DFT-r2SCAN run on BaIrGe3 (Fmm2) finished: theoretical band gap = 0.0 eV
DFT-HSE06 run on yttrium copper phosphide YCu₂P₂ (P3̄m1) finished: theoretical band gap = 0.0 eV
DFT-HSE06 run on BSi₂Sb (I4̄2d) (remark: doubtful) finished: theoretical band gap = 0.2 eV
DFT-HSE06 run on ordered CdSe₀.₂₅Te₀.₇₅ (Amm2) finished: theoretical band gap = 1.2 eV
DFT-r2SCAN run on V-Mn-Al compound VMnAl₂ (Imm2) finished: theoretical band gap = 0.4 eV
DFT-HSE06 run on V-Mo compound V₃Mo₅ (P4/mmm), -0.5% biaxial strain in the (001) plane finished: theoretical band gap = 0.0 eV
OFR2 run on rubidium copper selenide RbCuSe (P6₃/mmc), on the lattice of KCuSe finished: theoretical band gap = 0.6 eV
DFT-PBEsol run on B20 BeAu finished: theoretical band gap = 0.0 eV; vs experiment: band gap = 0 eV (a metal, no gap)
PBEsol+D3(BJ) run on barium zinc oxide Ba₃Zn₂O₅ (Immm) finished: theoretical band gap = 0.2 eV
DD-RSH-CAM run on potassium nitride KN₃ (R3̄m), +4.5% shear strain between [1-100] and [11-20] finished: theoretical band gap = 8.0 eV
DFT-PBEsol run on Sr-Mg-Zn-Ga compound SrMgZnGa₂ (I4̄m2), +1.5% biaxial strain in the (110) plane, other dimensions held finished: theoretical band gap = 0.0 eV
DFT-HSE06 run on cesium lutetium oxide CsLuO₂ (P6₃/mmc) finished: theoretical band gap = 4.0 eV